First-principles data

According to DFT (r2SCAN), InRh2Si (P4/mmm) has a formation energy from the elements of -0.7 eV per atom.
According to hybrid DFT (HSE06), tetragonal NaCa2AlS4 (I-42m) (remark: doubtful: it relaxed to a cell whose proportions differ from the given one's by over 8%) has a stiffness matrix element C13 of 32.47 GPa, a stiffness matrix element C33 of 24.45 GPa, a stiffness matrix element C44 of 15.04 GPa, a Poisson's ratio (Hill) of 0.376, an aggregate compressional wave velocity VP of 4.367 km s⁻¹ and a transverse wave speed cT in a polycrystalline solid of 1.948 km s⁻¹.
According to r2SCAN-L, orthorhombic CuAg (Pmmn) has an atomic volume of 15 A^3/atom.
According to DFT (r2SCAN), cubic TaRe (Pm-3m) has a formation energy from the elements of -0.5 eV per atom.
At the DFT-PBEsol level, orthorhombic SrRuO3 (Imma) (remark: without LO-TO splitting) shows an ω_max(Γ) of 663 cm-1.
According to hybrid DFT (HSE06), tetragonal Cu4ZrS4 (I-42m) has a calculated lowest direct bandgap of 2.950 eV.
At the DFT (LDA) level, rhombohedral GeBi2Te4 (R-3m) shows an atomic volume of 31 A^3/atom. Experimentally, GeBi2Te4 (R-3m) has a volume of 29.61 Å³/atom (diffraction).
At the DFT (r2SCAN) level, monoclinic ScGaAl2N4 (P2/m) (fixed ScInAl2N4 cell) shows a ⟨dNN⟩ of 2.122 Å and an average distance from the Ga site to its 6 nearest neighbors of 2.202 Å.
At the HISS level, Sn2PbS2I2 (C2/m) shows a harmonic mean of the directional hole effective masses of 0.407 m₀ and a mixing energy relative to Pb3S2I2 and Sn3S2I2 in the C2/m structure of -11.83 meV atom⁻¹.
At the SCAN level, NbRh (P4/mmm) (+1.6% biaxial strain in the (100) plane, other dimensions held) shows a calculated bandgap of 0.0 eV. In the lab, unstrained NbRh (L1_0, P4/mmm) shows a band gap of 0 eV (a metal, no gap).
At the SevenNet-l3i5 (machine-learned potential) level, orthorhombic RbZnI3 (Cmc21) shows a maximum zone-centre phonon frequency ω_max of the modelled cell of 183.3 cm-1.
According to PET-OMAD-S (machine-learned potential), tetragonal Sc4SiSe3 (I4/mmm) (+2% [100] uniaxial strain) (remark: without LO-TO splitting) has an ω_max(Γ) of 366 cm-1.